Calculated properties

At the TM level, cesium vanadium telluride (CsVTe3) [No. 20] shows a volume of 33.0 Å³ per atom.

According to HSE06 hybrid DFT, sodium platinum selenide (Na2PtSe2) [No. 36] (+1.2% uniaxial strain along [010]) has a volume of 22.9 Å³ per atom.

At the HSE06 hybrid DFT level, Cs2TiBr5I [No. 107] (-0.5% biaxial strain in the (110) plane) shows a volume of 38.1 Å³ per atom.

At the SevenNet-0 (machine-learned potential) level, intermetallic Ir3CuAl4 [No. 123] shows a volume of 13.6 Å³ per atom.

As measured, La2Zr2O7 (Fd-3m) has a volume of 14.35 Å³/atom (diffraction). According to MACE-MPA-0 (machine-learned potential), lanthanum zirconium oxide (La2Zr2O7) [No. 12] has a volume of 18.7 Å³ per atom.

According to GGA-PBEsol, AgGaTeS [No. 24] has a volume of 25.0 Å³ per atom.

According to DFT-LDA, InGa2Al3Se3S3 [No. 157] has a volume of 23.0 Å³ per atom.

At the HISS level, pyrite-type MgO2 (-4.5% biaxial strain in the (001) plane) shows a volume of 8.7 Å³ per atom.

According to MS1, A15 Mo3Ge has a volume of 14.9 Å³ per atom.

According to SevenNet-0 (machine-learned potential), silver zinc oxide (Ag2ZnO2) [No. 72] has a volume of 19.0 Å³ per atom.

At the GGA-PBEsol level, barium strontium tin nitride (BaSrSn2N4) [No. 82] (+0.5% uniaxial strain along [110]) shows a volume of 17.5 Å³ per atom.

At the r2SCAN+D3(BJ)-ATM level, scandium lutetium aluminum oxide (ScLu2AlO6) [No. 12] shows a volume of 11.0 Å³ per atom.